{"formula": "Sc2AlP", "sg": "Cmcm", "xc": "rVV10", "remark": "doubtful: it includes the strain energy of another functional's geometry", "formation energy per atom [eV/atom]": -0.90}
{"formula": "scheelite LuO4V", "xc": "r2SCAN-L", "volume per atom [A^3/atom]": 11.4, "experimental value": "LuO4V (I41/amd): volume 12.80 Å³/atom (298 K, diffraction)"}